Computed values

According to B3LYP, Au$_5$HCl$_4$ (I4/mmm, no. 139) has a calculated band gap of 1.2 eV. At the r²SCAN level, LiAlHf2O6 (Pmm2) shows a calculated band gap of 2.9 eV. According to AM05, paraelectric LiNbO$_3$ ((0001) biaxial strain, ε$_∥$ = +1%, ε$_⊥$ = 0) has a calculated band gap of 2.3 eV. Measurements on unstrained LiNbO3 (R3c) find a band gap of 3.76 eV (powder, diffuse reflectance). According to HSE06@PBE, HfSiO$_4$ (P-3m1, no. 164) (pressurized to 0.5 GPa) has a calculated band gap of 5.4 eV. Experimentally, HfSiO4 (amorphous) at ambient pressure has a band gap of 6.0 eV. At the GGA-PBEsol level, SrTi$_2$GeO$_6$ (P4/mmm, no. 123) (in the SrTi$_2$SnO$_6$ lattice) shows a calculated band gap of 1.9 eV. At the GGA-PBEsol level, SnSi$_3$O$_8$ (C2, no. 5) (uniaxial strain ∥ [010]: -1.5%) shows a calculated band gap of 3.5 eV. According to GGA-PBE, Os$_4$GeSi$_3$ (R3, no. 146) (-3% (11-20) biaxial strain) has a calculated band gap of 0.2 eV. At the WC level, WTiC (R3m) shows a calculated band gap of 0.0 eV. At the WC level, TiCrC$_2$ (P4/mmm, no. 123) (in the TiNbC$_2$ lattice) shows a calculated band gap of 0.0 eV. According to GGA-PBEsol, alpha-NaAlO2 (R-3m) (+2.4% biaxial strain in the (0001) plane) has a calculated band gap of 4.2 eV. At the HSE level, cubic AlV$_2$O$_4$ (initial structure: Fd-3m) shows a calculated band gap of 0.0 eV. At the LDA level, Zr$_2$NbN$_3$ (P-3m1, no. 164) ((0001) biaxial strain, ε$_∥$ = +2%, ε$_⊥$ = 0) shows a calculated band gap of 0.0 eV. At the HSE06@PBE level, GaAlAs$_2$ (Cm, no. 8) shows a calculated band gap of 1.7 eV. At the r2SCANh level, BaSrTi$_2$O$_6$ (Fm-3m, no. 225) (remark: doubtful: the cells may differ in a second way, such as a distortion that only some of them made, so their differences needn't come from the stated change) shows a calculated band gap of 3.0 eV. Measurements on Ba0.5Sr0.5TiO3 (alloy, Pm-3m) find an optical gap of 3.2 eV (film, spin-coated at 8000 rpm on Si, annealed at 850 C, Tauc plot from reflectance). At the HSE level, Mo3IrO8 (R-3) (-0.8% biaxial strain in the (0001) plane) shows a calculated band gap of 0.0 eV. At the HSE06@PBE level, GaAlO$_3$ (R3c, no. 161) (+1.6% (0001) biaxial strain) shows a calculated band gap of 5.0 eV. Experimentally, GaAlO3 (alloy, R-3c) has a band gap of 6.45 eV (film, XPS energy-loss onset).